Within r2SCAN+rVV10, CClN in P4/nmm is found to have an average volume per atom of 19.9 Å³/atom. Experimentally, CClN (Pmmn) has a volume of 21.63 Å³/atom (diffraction).
Within r2SCAN, Ag₂SiSe₃ in Cc is found to have a calculated VBM–CBM gap of 1.00 eV.
TiSe2 in P63/mmc was studied in r2SCAN+rVV10, where its average volume per atom equals 22.5 Å³/atom. In the lab, TiSe2 (P-3m1) shows a volume of 21.80 Å³/atom (diffraction).
Within HSE06, Cs2TlAlCl6 in Fm-3m (-0.75% biaxial strain in the (111) plane) is found to have an average volume per atom of 31.8 Å³/atom.
Within LAK, LaFe₄Al₈ in I4/mmm (in the ferromagnetic phase) is found to have a net magnetic moment μ of 0.67 μ_B/atom.
Within r2SCAN+SOC, AuCuZn2 in Pmmn (-1.6% biaxial strain in the (001) plane) is found to have a DOS near EF (about ±0.2 eV) of 0.284 states/eV per atom.
Within SCAN, MoRu4Ge3 in I4/mmm is found to have a DOS near EF (about ±0.2 eV) of 0.434 states/eV per atom and a maximum local spin moment of 1.284 μB.
In₄Ga₂Se₅S in P3m1 (under uniaxial strain of -1.2% in the [11̄00] direction) was studied in r2SCAN+D3(BJ), where its average volume per atom equals 27.1 Å³/atom.
Nb2GeSe2 in R-3m (-3.6% uniaxial strain along [1-100]) was studied in r2SCAN+rVV10 (remark: doubtful: the average over energy may be far from the value at the Fermi level itself, and can even change the other way), where its DOS near EF (about ±0.2 eV) equals 0.506 states/eV per atom.
Within HSE06+D3, Hf3Br2Cl4 in P3m1 (-0.75% biaxial strain in the (0001) plane) is found to have a calculated VBM–CBM gap of 1.08 eV.
C₆Cl₄F₈N₂O₆ in P1̄ was studied in rVV10, where its average electron effective mass equals 3.23 mₑ.
Ta₄P₅ in I4/m was studied in PBEsol, where its formation enthalpy equals -0.59 eV atom⁻¹.